Computed values

Calculations on the orthorhombic In3AsSb2(010) surface (No. 44) (20.7-Å-thick slab) with DFT-r2SCAN yield a CBM depth below vacuum of 4.38 eV.
With PBEsol+D3(BJ), we obtain for the trigonal CdHgSTe(11-20) surface (No. 156) (8.9-Å-thick slab) a CBM depth below vacuum of 4.52 eV.
Measurements on bulk Si (Fd-3m) find a band gap of 1.1 eV (bulk). Calculations on a (111) slab of silicon (Si) (H-terminated 12.6 Å slab) with revPBE yield a calculated bandgap of 1.03 eV.
Calculations on TiAg3 (Pm-3m) with DFT-PBEsol (remark: doubtful) yield an electronic density of states near the Fermi level (within about 0.4 eV) of 1.151 states/eV per atom.
With DFT-PBEsol, we obtain for a Zr-on-Ta substitution in orthorhombic TaNbP2 (No. 44) (site fraction 1/9) a calculated gap between the highest occupied and lowest unoccupied levels of 0.000 eV.
Calculations on the cubic Sr2CoH6(111) surface (No. 225) (17.2-Å-thick slab) with DFT-PBEsol yield a WF of 1.23 eV.
With DFT-PBE, we obtain for tetragonal RuCuAl2 (No. 123) a formation energy of -0.50 eV per atom.
With DFT-PBEsol, we obtain for a neutral Ga monovacancy in tetragonal GaAlN2 (No. 123) (32-atom supercell at +0.8% (001) epitaxial strain) (remark: doubtful: the moment doesn't fit the electron count, so bands are partly filled on this k-mesh) a net spin magnetic moment per cell of 1.265 μ_B and a largest single-site spin moment (m_max) of 0.090 μ_B.
With DFT (LDA), we obtain for a freestanding sheet of monoclinic NbWSe4 (No. 8) (1-layer slab) a WF of 5.62 eV.
With DFT-PBE, we obtain for the (110) surface of half-Heusler ScAuSn (F-43m) (4.5 Å film) (remark: doubtful: it includes the strain energy of another functional's geometry) a specific surface energy of 1.12 J/m2.
Experiment gives LaOBiS2 (P4/nmm) a band gap of 1.1 eV (layered BiS2-type, ceramic, 300 K, ultraviolet photoemission). With DFT (LDA), we obtain for tetragonal LaOBiS2 a calculated bandgap of 0.73 eV.
With DFT (LDA), we obtain for the tetragonal W2Mo(001) surface (No. 139) (14.2-Å-thick slab) a calculated bandgap of 0.00 eV.